Computed values

r²SCAN+rVV10 predicts that trisodium phosphate (Cmcm) (remark: without LO-TO splitting) has a highest zone-center phonon of 1045 cm⁻¹.
DFT-r2SCAN predicts that PbSb2O6-type calcium metaantimonate (P3̄1m) (remark: without LO-TO splitting) has a highest zone-center phonon of 665 cm⁻¹.
DFT-r2SCAN predicts that TlAg₃S₂ (C2/m) (remark: without LO-TO splitting) has a highest zone-center phonon of 276 cm⁻¹.
r²SCAN+rVV10 gives cesium lead iodide (P6₃/mmc) (remark: without LO-TO splitting) a highest zone-center phonon of 125 cm⁻¹.
r²SCAN+rVV10 gives Li₂PtSe₃ (C2/m) (remark: without LO-TO splitting) a highest zone-center phonon of 352 cm⁻¹.
r²SCAN+rVV10 gives Cs₂NaNbS₄ (I4̄2m) (remark: without LO-TO splitting) a highest zone-center phonon of 421 cm⁻¹.
DFT-r2SCAN gives NaMgAlF₆ (Imma) (remark: without LO-TO splitting) a highest zone-center phonon of 655 cm⁻¹.
Experimentally, RuTe2 (Pa-3) has a highest zone-centre phonon of 247 cm⁻¹ (single crystal, 80 K, far-infrared reflectance peak). DFT-r2SCAN gives ruthenium ditelluride (Pa3̄) (remark: without LO-TO splitting) a highest zone-center phonon of 229 cm⁻¹.
r²SCAN+rVV10 gives CsCdScSe₃ (Cmcm) (remark: without LO-TO splitting) a highest zone-center phonon of 248 cm⁻¹.
r²SCAN+rVV10 gives vanadium antimonate (P2₁/m) (remark: without LO-TO splitting) a highest zone-center phonon of 908 cm⁻¹.
DFT-r2SCAN predicts that Rb₂LiScF₆ (P4/mmm) (remark: without LO-TO splitting) has a highest zone-center phonon of 511 cm⁻¹.
r²SCAN+rVV10 gives PbBrCl₃ (P2₁/m) (remark: without LO-TO splitting) a highest zone-center phonon of 311 cm⁻¹.
r²SCAN+rVV10 gives CuGaI₄ (I4̄) (remark: without LO-TO splitting) a highest zone-center phonon of 213 cm⁻¹.
r²SCAN+rVV10 gives CoTeCl (C2/m) (remark: without LO-TO splitting) a highest zone-center phonon of 284 cm⁻¹.
DFT-r2SCAN predicts that scandium tantalate (Pnc2) (remark: without LO-TO splitting) has a highest zone-center phonon of 856 cm⁻¹.
DFT-r2SCAN predicts that calcium azide (Ccce) (remark: without LO-TO splitting) has a highest zone-center phonon of 2209 cm⁻¹.